GGA-PBEsol run on InKClBr in P4mm, cell parameters taken from TlInClBr finished: average nearest-neighbor distance ⟨d_NN⟩ = 3.251 Å, mean bond length between the K site and its 14 nearest neighbours = 3.523 Å
HSEsol run on GeSe in P6_3/mmc finished: calculated band gap = 0.0 eV; vs observed: GeSe (Pnma): band gap = 1.13 eV (single crystal, room-temperature absorption)
GGA-PBEsol run on GaAlSb2 in P3m1, +2% biaxial strain in the (11-20) plane finished: a-axis lattice constant = 4.382 Å, cell length c = 7.274 Å, crystal density = 4.745 g/cm³, average nearest-neighbor distance ⟨d_NN⟩ = 2.671 Å, minimum first-shell coordination distance d_min of Ga = 2.668 Å, longest Ga–neighbour distance in the first coordination sphere = 2.694 Å
GGA-PBE run on ordered TiPtSi0.5Ge0.5 in P-4m2, +1.6% (001) biaxial strain finished: strain perpendicular to the (001) plane = -1.877 %